First-principles data

Crystal, Space group, System, Functional, Result, experiment
BAs, -, 2D slab, PBE, CBM depth below vacuum 4.1 eV, -
tetragonal NaAuCl2, "P4/mmm, #123", -, PBE, atomic volume 22 Å3/atom, -
tetragonal PrBiTe2Cl2, "P4mm, #99", +0.5% uniaxial deformation along [110], MACE-MPA-0+D3(BJ) (machine-learned potential), energy relative to the unstrained structure 0.201 meV/atom; uniaxial tensile stress (negative in compression) 0.460 GPa, -
rutile (TiO2), -, under biaxial strain of -1% in the (001) plane, GW (G0W0@PBE), calculated band gap E_g 3.2 eV, "unstrained TiO2 (rutile, P42/mnm): band gap = 3.0 eV (direct)"
trigonal Cd2ZnSe3, "P3m1, #156", -, PBEsol, compression modulus 55 GPa, -
cubic CrCo2Al, "Fm-3m, #225", -, PBEsol, DOS within ~0.2 eV of E_F 0.967 states/eV per atom; mean magnitude of the group velocity on the Fermi surface 1.274 10⁵ m/s; spin polarisation near the Fermi level 99.52 %; largest local magnetic moment (spin contribution) 1.496 μB, -
monoclinic WTiMo2Te8, "Cm, #8", -, rev-vdW-DF2, DOS within ~0.4 eV of E_F 0.445 states/eV per atom, -
tetragonal Ba2GaSbO6, "P4/mmm, #123", -, PBE, atomic volume 14 Å3/atom, -
cubic Mg4PbSiO8, "F-43m, #216", under biaxial strain of +2% in the (111) plane, MACE-MPA-0 (machine-learned potential), energy relative to the unstrained structure 7.677 meV/atom; mean in-plane stress (negative in compression) 5.345 GPa, -
SrI2, Pnma, +1.5% uniaxial strain along [100], PBE, calculated band gap E_g 3.8 eV, -
wurtzite AlN, P63mc, -4.5% biaxial strain in the (11-20) plane, MEAM (force field), atomic volume 10 Å3/atom, unstrained AlN (P63mc): volume = 10.43 Å³/atom (diffraction)
trigonal TiMoSSe3, "P3m1, #156", under biaxial strain of -2% in the (0001) plane, PBE+D3(BJ), DOS within ~0.4 eV of E_F 0.310 states/eV per atom; energy relative to the unstrained structure 10.32 meV/atom; mean in-plane stress (negative in compression) -4.040 GPa, -